First-principles data

When Mn4Al11 (P-1) is calculated with r²SCAN, from the optical spectrum, the plasma frequency ωp of the free electrons is 2.45 eV. When Ga4GeSb2S (I-42m) is calculated with r²SCAN+rVV10, the formation energy from the elements is -0.2 eV per atom. When CrLi4Cl6F (R3) is calculated with r²SCAN+U (remark: the magnetic order is undecided), the net spin moment is 0.0 μB/atom. We ran DFT (r2SCAN) on Zr3Al3C (Fd-3m) and found that its mean atomic volume is 17 A^3/atom. We ran DFT (r2SCAN) on RuY3O7 (C222_1) and found that its formation energy from the elements is -3.0 eV per atom. We ran DFT (r2SCAN) on the strontium thioindate(131) surface (Fddd) and found that its specific surface energy is 0.5 J m-2. We ran r²SCAN0 on α-quartz beryllium difluoride and found that its total (electronic + ionic) dielectric constant is 3. We ran DFT (r2SCAN) on the Pt4Ta3(001) surface (I4/mmm) and found that its specific surface energy is 2.3 J m-2. When Ta2BaKO6 (Fm-3m) (start: PBEsol) is calculated with G₀W₀@PBEsol, the Z(EF) from PBEsol-based G0W0 is 0.661, the band narrowing at EF from PBEsol to G0W0 is 8 % and the occupied bandwidth from G₀W₀ on top of PBEsol is 0.71 eV. When ScHfN2 (R-3m) is calculated with the Boltzmann equation for a metal (on r²SCAN's electron-phonon coupling, with PBEsol's spin-orbit correction), the conduction-electron mean free path at room temperature calculated with r2SCAN plus any correction for spin-orbit interaction is 9.7 nm, the phonon-limited electrical resistivity at room temperature (r2SCAN, including any spin-orbit correction) is 11.17 μΩ·cm, the r2SCAN square-wire resistivity ρ (w = 8 nm, T = 300 K, any SOC correction included) is 25.1 μΩ·cm, the τ_Drude (300 K, r2SCAN, SOC-corrected where applicable) is 9.6 fs, the resistivity anisotropy ρ_max/ρ_min (r2SCAN, with any spin-orbit correction) is 1.01 and the ρph(300 K) along the best-conducting direction (r2SCAN, SOC-corrected where applicable) is 11.06 μΩ·cm. When the Al2Ti4ON(10-10) surface (P-3m1) is calculated with DFT (r2SCAN), the specific surface energy is 1.7 J m-2. We ran strained cells' levels (r²SCAN, without spin-orbit coupling) on Zn2MgS3 (Cmc2_1) and found that its deformation potential constant for holes is 1.5 eV. We ran DFT (r2SCAN) on SnGdTe (P4/nmm) and found that its K0 is 56 GPa. We ran DFT (PBEsol) on Ta4N5 (I4/m) and found that its electrical resistivity due to phonon scattering at room temperature along the least resistive direction is 18.15 μΩ·cm, its ratio of the largest to the smallest principal resistivity is 3.74, its phonon contribution to the electrical resistivity at 77 K (Ziman formula) is 5.44 μΩ·cm, its temperature coefficient of the phonon-limited resistivity at room temperature is 0.390 % per K, its electron momentum relaxation time at room temperature (Drude model) is 4.6 fs and its unscreened plasma energy ħω_p calculated with the PBEsol functional is 5.45 eV. We ran HSE06, on the structure from r²SCAN+U on V2FeAgO7 (P-1) and found that its high-frequency dielectric constant ε∞ is 4.68. We ran DFT (r2SCAN) on SnNi (P6_3/mmc) and found that its K0 is 126 GPa. When Ra3Y4O9 (R32) is calculated with a fit to the RPA's screening (on r²SCAN's bands), the screening parameter μ is 1.38 Å⁻¹. As measured, CdS (F-43m) has a volume of 24.81 Å³/atom (diffraction). We ran r²SCAN, at 300 K with vibrations on zinc-blende cadmium monosulfide and found that its mean atomic volume at room temperature (r²SCAN, lattice vibrations included) is 25.52 A^3/atom. When Nb2Zr3Ge3 (P6_3/mcm) is calculated with r²SCAN, from the Fermi surface, the mean free-carrier plasma frequency ωpl is 2.60 eV. When Nb2TiZnO8 (P2) is calculated with DFT (r2SCAN), the mean atomic volume is 11 A^3/atom. We ran DFT (r2SCAN) on the Ti2Mg3O7(110) surface (Cmc2_1) and found that its specific surface energy is 1.1 J m-2. We ran HSEsol on AgBi3O6 (P2/m) and found that its mean atomic volume is 15 A^3/atom. We ran DFT (r2SCAN) on Mg2CaSb2 (P-3m1) and found that its lattice contribution to the thermal conductivity at room temperature, maximized over direction (Boltzmann equation, r2SCAN functional) is 5.54 W/m-K. When the Sc6CP2(10-3) surface (P2_1/c) is calculated with DFT (r2SCAN), the specific surface energy is 1.3 J m-2.